{"formula": "AgHg2BSe4", "sg": "I-4, #82", "case": "(001)-plane biaxial strain: +0.8%", "xc": "optPBE-vdW", "volume [Å³ per atom]": 25.5}
{"formula": "InAl4PAs4", "sg": "Imm2, #44", "xc": "GFN1-xTB (tight binding)", "volume [Å³ per atom]": 22.5}
{"formula": "ZrGeSb", "sg": "P4/nmm", "case": "+1% uniaxial strain along [001]", "xc": "OFR2", "volume [Å³ per atom]": 20.9}
{"formula": "Sc2Si", "sg": "P-62m, #189", "xc": "optB86b-vdW", "volume [Å³ per atom]": 19.9}
{"formula": "CdHfN2", "sg": "P3m1, #156", "xc": "HISS", "volume [Å³ per atom]": 13.5}
{"formula": "MgCd3Hg2Te6", "sg": "P3m1, #156", "xc": "DFT-r2SCAN", "volume [Å³ per atom]": 35.1}
{"formula": "HgHfCl6", "sg": "R-3, #148", "xc": "DFT-r2SCAN", "volume [Å³ per atom]": 25.7}
{"formula": "Cd2Sn2AsSb3", "sg": "C2, #5", "case": "uniaxially strained by +3% along [100]", "xc": "B3LYP+SOC", "volume [Å³ per atom]": 35.5}
{"formula": "AuCoTe2", "sg": "P63/mmc", "xc": "DFT-PBEsol", "volume [Å³ per atom]": 23.3}
{"formula": "Rb2AuCl", "sg": "P4/mmm", "xc": "DFT-HSE06", "volume [Å³ per atom]": 34.1}
{"formula": "tetragonal BaO2", "sg": "I4/mmm", "xc": "PET-OMat-S+D3(BJ) (machine-learned potential)", "volume [Å³ per atom]": 16.8, "experimental value": "volume = 16.33 Å³/atom (diffraction)"}
{"formula": "LiAgZnIn", "sg": "F-43m, #216", "xc": "DFT-r2SCAN", "volume [Å³ per atom]": 17.0}
{"formula": "Ga2Al2PSb3", "sg": "R3m, #160", "xc": "DFT-PBEsol", "volume [Å³ per atom]": 26.7}
{"formula": "Ba2Tl2O5", "sg": "Ima2, #46", "case": "(001)-plane biaxial strain: -1.2%", "xc": "DFT-HSE06", "volume [Å³ per atom]": 17.9, "experimental value": "unstrained Ba2Tl2O5 (Pnma): volume = 18.17 Å³/atom (diffraction)"}
{"formula": "LuAlBr6", "sg": "C2", "xc": "optB88-vdW", "volume [Å³ per atom]": 30.3}
{"formula": "RuZn2Pd", "sg": "Cmmm, #65", "xc": "DFT-PBEsol", "volume [Å³ per atom]": 13.4}